DFT results

At the hybrid DFT (HSE06) level, rhombohedral Zn5Cd2Se7 (space group R3m, rhombohedral) (with the lattice vectors of Cd2Zn5S7) shows a calculated minimum direct energy gap of 2.220 eV.
At the evGW@r2SCAN level, rhombohedral BaNa4As2 (space group R-3m, rhombohedral) shows a calculated minimum direct energy gap of 1.328 eV.
According to r2SCAN+rVV10, monoclinic SO3 (space group P2_1/c, monoclinic) (biaxially strained by +2.25% in the (001) plane) has a calculated minimum direct energy gap of 6.132 eV.
At the DFT-PBEsol level, tetragonal VTlCs2Se4 (space group I-42m, tetragonal) (-0.75% axial strain in the [110] direction) shows a calculated minimum direct energy gap of 1.617 eV.
According to hybrid DFT (HSE06), Ba2BN2H (space group R-3m) has a calculated minimum direct energy gap of 3.917 eV.
According to hybrid DFT (HSE06), pyrite-type RuS2 (space group Pa-3) has a calculated minimum direct energy gap of 2.184 eV. Experiment gives RuS2 (Pa-3) a smallest direct gap of 1.85 eV.
According to HISS, CsMg4PAs2 (space group P4/mmm) (at 1.5 GPa) has a calculated minimum direct energy gap of 2.100 eV.
At the DD-RSH-CAM level, alpha-rhombohedral B (at a pressure of 7.5 GPa) shows a calculated minimum direct energy gap of 2.325 eV. Experimentally, B (amorphous) has a smallest direct gap of 1.38 eV (film, from spectral dependence of imaginary permittivity, optical constants).
At the hybrid DFT (HSE06) level, rhombohedral ordered KCl0.5Br0.5 (space group R-3m, rhombohedral) shows a calculated minimum direct energy gap of 5.709 eV.
At the PBEsol+D3(BJ) level, tetragonal GaInAg2Te4 (space group I-4, tetragonal) shows a calculated minimum direct energy gap of 0.315 eV. Experimentally, AgGa0.5In0.5Te2 (alloy, I-42d) has a band gap of 1.16 eV (film, 295 K, optical absorption edge).
According to LAK, cubic TiPbF6 (space group Fm-3m, cubic) (+3% axial strain in the [001] direction) has a calculated minimum direct energy gap of 4.540 eV.
According to hybrid DFT (HSE06), orthorhombic Mg2BaO3 (space group Immm, orthorhombic) (at a pressure of 8 GPa) has a calculated minimum direct energy gap of 5.154 eV.